DFT results

crystal & symmetry & case & lab value & theory & remark & result \\
\hline
TmMgAu2 & Fm-3m & - & - & r2SCAN & - & density 12.32 g/cm³; energy above competing phases -28 meV/atom; states at Fermi level 0.44 per eV per atom \\
VMgO2 & P2/m & (20-1) slab & - & r2SCAN & - & surface energy 2.0 J/m² \\
Ac5RbP4Te2 & P-3m1 & - & - & r2SCAN & - & volume 35 Å³ per atom \\
Zr2SiSe & Cmcm & - & - & r2SCAN & - & volume 19 Å³ per atom \\
Ga23Ge2As12P11 & P3m1 & (01-13) slab & - & r2SCAN & - & surface energy 0.9 J/m² \\
Cu2SiO3 & Immm & - & - & the study of doping limits (r²SCAN, against HSE06's band edges) & - & p-type doping limit above the valence-band top -0.50 eV; n-type doping limit below the conduction-band bottom 1.09 eV \\
Zr2Si3Se & Cmcm & - & - & r2SCAN & - & volume 18 Å³ per atom \\
ordered Cu3Se1.5S0.5 & Cmm2 & - & - & r2SCAN & - & energy of formation -0.2 eV per atom \\
PbIn32Sn8S31 & R3 & - & - & HSEsol & - & energy of formation -0.6 eV per atom \\
AuCuHf & P4/nmm & (111) slab & - & r2SCAN & - & surface energy 1.6 J/m² \\
Sr23HgZr4O32 & Amm2 & - & - & r2SCAN & - & net moment 0.0 μB per atom \\
SnSr2SiN4 & I-4 & - & - & r2SCAN & - & volume 15 Å³ per atom \\
Cs2SrTaO4F & P4/nmm & - & - & r2SCAN & - & volume 24 Å³ per atom \\
TaRbN2 & Pna2_1 & - & TaRbN2 (Pbca): band gap 2.5 eV (powder, diffuse reflectance) & r2SCAN & - & calculated least direct gap 2.76 eV \\
AlBeScSiC3 & P6_3mc & - & - & r2SCAN & - & volume 10 Å³ per atom \\
HoGaO3 & P63cm & - & - & r²SCANh & - & density 7.80 g/cm³; energy above competing phases 32 meV/atom \\
CuZn2Al & Pmm2 & - & - & r2SCAN & - & energy of formation -0.1 eV per atom \\
Mo2WNb2O14 & Cm & (010) slab & - & HSE06, as a correction to r²SCAN+rVV10 & the crystal distorts in a learned potential & ionisation energy by HSE06 9.41 eV; electron affinity by HSE06 at the most stable face 6.26 eV \\
SbSi6N7 & P31c & (10-10) slab, against: Si & - & r2SCAN & - & semilocal ionisation energy 5.46 eV; semilocal electron affinity 2.51 eV \\
FeNbAs4 & Cm & - & - & r2SCAN & the magnetic order is undecided & largest atomic moment 2.82 μB; magnetisation 0.30 T; size of the spin polarisation at Fermi level 33 %; lead of parallel spins over the best other order 5 meV per magnetic atom \\
MgHf2ZnAl8 & Imm2 & - & - & r2SCAN & - & net moment 0.0 μB per atom \\
ordered In0.2Al0.8N & P2_1 & (10-1) slab & - & r2SCAN & - & surface energy 2.2 J/m² \\
Co5Te3O12 & P3 & - & - & r²SCAN+U+rVV10 & - & bulk modulus 59 GPa \\
CuBe2GaTe4 & I-42m & - & - & r²SCAN+rVV10 & - & volume 25 Å³ per atom \\
Hf2TaO5N & P-1 & - & - & HSE06 & - & net moment 0.0 μB per atom \\
CdAg2SiTe3Se & Cm & - & - & HSE06 & - & calculated least direct gap 1.14 eV \\
Pt2Co3La & P6/mmm & (30-31) slab & - & r2SCAN & - & work function 3.7 eV \\
RhSr2H6 & Fm-3m & (331) slab & - & r2SCAN & - & work function 2.2 eV \\
TcTa11Ge24 & C222 & Tc as a dilute alloying solute & - & r2SCAN & - & heat of solution of the dopant 0.08 eV; heat of solution of the dopant at saturation 0.68 eV; change of volume by one atom of the dopant -4.0 Å³; binding energy of the dopant with a vacancy 0.31 eV \\
Pt4Ir2OsNi2Co & P4/mmm & - & - & r2SCAN & the magnetic order is undecided & lead of parallel spins over the best other order -1 meV per magnetic atom \\
Sc2P3N7 & P-42_1m & - & - & r2SCAN & - & shear modulus 118 GPa; Young's modulus 295 GPa \\
Cu4LiSb & F-43m & - & - & r2SCAN & - & net moment 0.0 μB per atom \\